| crystal | symmetry | case | method | remark | result | observed |
|---|---|---|---|---|---|---|
| intermetallic ThCd2(10-11) surface | P6/mmm, No. 191 | 10.6-Å-thick slab | HSE | - | calculated band gap 0.00 eV | - |
| ZrNi4Ga | F-43m | neutral Ni vacancy, 24-atom cell, from the pure elements | HSE | doubtful: it includes the strain energy of another functional's geometry | formation energy 0.95 eV | - |
| intermetallic Mg5Zr4 | - | thin film exposing the (101) face, ~8 Å slab cut parallel to {103} of the tetragonal parent structure, with Zn occupying the outermost Mg sites | GGA-PBEsol | - | calculated band gap 0.00 eV | - |
| intermetallic Au3Cu4InSn8 | P3m1, No. 156 | neutral missing Sn atom (site 4 of 8), 48-atom cell, chemical potentials of the pure elements | HSE | doubtful: it includes the strain energy of another functional's geometry | formation energy 1.32 eV | - |
| Zr4C3Si | P6_3/mmc, No. 194 | neutral missing Si atom, 64 atoms per supercell | GGA-PBEsol | doubtful | density of states within about 0.4 eV of the Fermi level 0.256 states/eV per atom | - |
| intermetallic PdAl3(100) surface | Pnma, No. 62 | 16.8-Å-thick slab | GGA-PBEsol | - | density of states within about 0.2 eV of the Fermi level 0.358 states/eV per atom | - |
| SrCd2SbBi | Cm, No. 8 | - | GGA-PBEsol | - | density of states within about 0.4 eV of the Fermi level 0.071 states/eV per atom | - |
| intermetallic CaAuBi | Cmc2_1, No. 36 | Au-site Cd, on 1 of 8 sublattice sites | r²SCAN | - | substitution energy 0.94 eV | - |
| Nb3AsSe3 | P63/m | Pb substituting for As, 1 in 4 | r²SCAN | - | lattice constant a 10.04 Å; lattice constant c 3.568 Å; mean distance from the doped site to its 6 nearest neighbours 2.813 Å; change in volume per atom 2.414 % | - |
| TaO2 | I41/a | V substituting for Ta, 1 in 8 | r2SCANh | doubtful: the moment doesn't fit the electron count, so bands are partly filled on this k-mesh | calculated widest gap near the Fermi level 2.312 eV; calculated gap between filled and empty levels 0.000 eV; net spin moment of the cell 3.25 μB; largest spin moment on one atom 2.247 μB | TaO2 (P42/mnm): band gap 0.3 eV (film, spectroscopic ellipsometry) |
| intermetallic Sc2Ir3Ga(10-10) surface | P-3m1, No. 164 | 11.5-Å-thick slab | rev-vdW-DF2 | doubtful: it includes the strain energy of another functional's geometry | surface energy 2.40 J/m² | - |
| Ir2Co3Ag | P3m1 | - | SevenNet-0 (machine-learned potential) | - | bulk modulus 218 GPa | - |